DFT results

BaCaSi (Pnma), (011) surface; DFT (PBE); surface energy: 0.58 J/m2
Sr3H2(BH4)2F2 (P-1); a calculation of Ce³⁺'s light (PBEsol ΔSCF and a learned potential's force constants); width of each of Ce³⁺'s two emission bands at 300 K: 392 meV
(110) Nb3Au2 surface (I4/mmm, tetragonal); r2SCAN+rVV10; work function: 4.76 eV
K2PdF4 (I4/mmm, tetragonal), H interstitial (H_i); the study of a defect (r2SCAN+rVV10, against HSE06's band edges); defect's formation energy in mid-gap, under the growth that favours it: 2.20 eV
CoGeTe (Pbca, orthorhombic); r2SCAN meta-GGA; density: 8.08 g/cm³; energy above competing phases: 18 meV/atom; cohesive energy: 3.75 eV/atom
H2N–Si(CH2)–Si–H dimers at +1.5% strain; r2SCAN ΔSCF with a full core hole; N 1s shift: 0.07 eV; Si 2p shift of the left atom: 0.76 eV; Si 2p shift of the right atom: 0.34 eV
Cu2MgGeTe4 (I-4, tetragonal); r2SCAN+rVV10; net moment: 0.00 μB/atom
K2Cu2GeS4 (P2/c, monoclinic); PET-MAD corrected by r2SCAN, by classical dynamics (remark: an upper limit); log tracer diffusion coefficient of Cu (or its upper limit) at 600 K in the perfect crystal: -8.22 log₁₀ of cm²/s; log10 of Cu's ionic conductivity (or its upper limit) at 600 K in the perfect crystal, in dynamics under a potential corrected by DFT: -3.28 S/cm
PdAl (R-3, rhombohedral); r2SCAN meta-GGA; volume: 14.3 Å³/atom
zinc-doped GaSb with a dopant concentration of 10^19.3 cm⁻³, annealed at 350 °C after growth at 700 °C, an anion share of 0.6 and a hydrogen partial pressure of 10^−3 bar; VASP (PBEsol with hybrid band edges) (remark: in holes, at the solubility limit); log10 of the doping limit per cm³: 20.36
InOBr (P4/nmm, tetragonal); r2SCAN+rVV10; calculated band gap: 1.35 eV
Zr6CI12 (R-3, rhombohedral); HSE06 hybrid DFT; calculated band gap: 0.62 eV
KMnO4 (I-42m, tetragonal); r2SCAN meta-GGA; volume: 17.6 Å³/atom; vs measured: KMnO4 (Pnma): volume 16.20 Å³/atom (diffraction)
TiNiAl5 (P4/mmm, tetragonal); r2SCAN meta-GGA; energy of formation: -0.45 eV/atom
BaAl2 (Fd-3m, cubic); r2SCAN meta-GGA; volume: 25.6 Å³/atom
Li4Cu4P3 (P-3m1, trigonal); r2SCAN meta-GGA; density: 4.41 g/cm³; energy above competing phases: 47 meV/atom; cohesive energy: 3.37 eV/atom; states at Fermi level: 0.31 per eV per atom
CaTc4Al8 (I4/mmm, tetragonal); r2SCAN meta-GGA; energy of formation: -0.41 eV/atom
PrAlSi (I41md), (110) surface; r2SCAN meta-GGA; work function: 3.69 eV
ordered ZnTe0.2Se0.8 (I-4, tetragonal); r2SCAN+rVV10; density: 5.45 g/cm³; energy above competing phases: 10 meV/atom; cohesive energy: 2.93 eV/atom
TlSnBr3 (Cmcm), In on Sn's site; the study of a defect (r2SCAN+rVV10, against HSE06's band edges); defect's formation energy in mid-gap, under the growth that favours it: 0.36 eV; peak energy of the emission: 0.41 eV
CaBe2N2 (I4/mcm, tetragonal); r2SCAN meta-GGA; energy of formation: -1.27 eV/atom
InSnF3 (P-3, trigonal); optB86b-vdW; net moment: 0.00 μB/atom
Y6WO12 (R-3); r2SCAN meta-GGA; net moment: 0.00 μB/atom
CaZnOSe (P63mc); r2SCAN meta-GGA; net moment: 0.00 μB/atom
YZrTe (P4/nmm, tetragonal); DFT (PBE); density: 6.79 g/cm³; energy above competing phases: 62 meV/atom; cohesive energy: 5.11 eV/atom; states at Fermi level: 0.58 per eV per atom
NaGaF4 (C2/m, monoclinic); r2SCAN meta-GGA; calculated band gap: 6.38 eV
(0001) RbTh4As5 surface (R-3m, rhombohedral); DFT (PBE); work function: 1.09 eV
lone Sn in HfO2 at Δμ(O) = −2 eV; VASP (HSE06 single points, Freysoldt) (remark: Fermi level 2 eV below the conduction edge); formation energy: 0.600 eV
arsenic-doped WS2 with a dopant concentration of 10^17.1 cm⁻³, annealed at 425 °C after growth at 600 °C, an anion share of 0.3 and a hydrogen partial pressure of 10^−3.5 bar; VASP (PBEsol with hybrid band edges) (remark: hydrogen from H2 or its compound with the anion, whichever gives it the lower chemical potential); log10 of the holes per cm³: 16.31; supersaturation: 0.00498 eV
Cu2B3N3I2 (P321, trigonal); HSE06 hybrid DFT; calculated least direct gap: 3.37 eV
Ni3OsIr4 (P-4m2, tetragonal); r2SCAN meta-GGA; calculated band gap: 0.00 eV
Ag3PO4 (C2/c, monoclinic); r2SCAN meta-GGA; net moment: 0.00 μB/atom